Computed values

Crystal  Space group  Case  Functional  Remark  Result  experimental value
monoclinic Fe₄NiPt₃  C2/m, #12  -  EAM (force field)  -  average volume per atom 12 Å3/atom  -
rhombohedral IrLu₃O₆  R3̄, #148  same cell size and shape as Sc₃IrO₆  DFT-HSE06  -  computed direct gap E_g,dir 4.206 eV  -
CaMg2CdTe3Se  Fmm2  -  DFT-PBEsol  -  average volume per atom 26 Å3/atom  -
rhombohedral AgSe₂Y  R3̄m, #166  -  rVV10  -  E_f -1.2 eV atom⁻¹  -
monoclinic CrPt₅  Pm, #6  +2.4% [010] uniaxial strain  vdW-DF-C09  -  magnetic moment 0.0 μB/atom  -
TiNi4Sn3  I4/mmm  -  DFT-PBEsol  -  average volume per atom 15 Å3/atom  -
trigonal AlAsGa₅N₅  P3m1, #156  at 6 gigapascals  r2SCAN+rVV10  doubtful: the k-mesh, or the interpolation on it, may be too coarse  density of electronic states g(E) within roughly 0.4 eV on either side of the Fermi level 0.088 states/eV per atom  -
cubic CuPt₇  Fm3̄m, #225  +2% [111] uniaxial strain, lateral dimensions fixed  DFT-HSE06  -  computed E_gap 0.0 eV  -
WCrPd4  P4/mmm  on the lattice of WMoPd4  DFT-PBEsol  -  computed E_gap 0.0 eV  -
hexagonal GeN₂Sc₃  P6₃/mmc, #194  -  PET-MAD-S 1.6 (machine-learned potential)  -  B_0 146 GPa  -
In4AlPSb4  R3m  -  DFT-HSE06  -  average volume per atom 32 Å3/atom  -
hexagonal BiLiO₂  P6₃/mmc, #194  -  DFT-HSE06  -  ρ 6.144 g cm⁻³; average distance from each atom to its closest neighbor 1.931 Å; cell length a 3.616 Å; c 11.84 Å; average distance from the Li site to its 2 nearest neighbors 1.774 Å  -
Sr  Im-3m  -  DFT-PBEsol  -  average volume per atom 51 Å3/atom  Sr (Fm-3m): volume = 56.32 Å³/atom (diffraction)
tetragonal Be₂Hg₂MgS₅  I4̄m2, #119  same cell size and shape as MgHg₂Be₂Se₅  B3LYP  -  computed direct gap E_g,dir 2.268 eV  -
monoclinic Ni₇Ti₂  C2/m, #12  -  DFT-r2SCAN  -  ρ 8.039 g cm⁻³; average distance from each atom to its closest neighbor 2.364 Å; cell length a 4.484 Å; unit cell dimension b 7.995 Å; c 6.097 Å; β angle of the conventional unit cell 106.8 °  -
tetragonal FNbO₃Rb₂  I4mm, #107  -  DFT (LDA)  -  direction-averaged hole mass m_h (harmonic mean) 1.574 m_0  -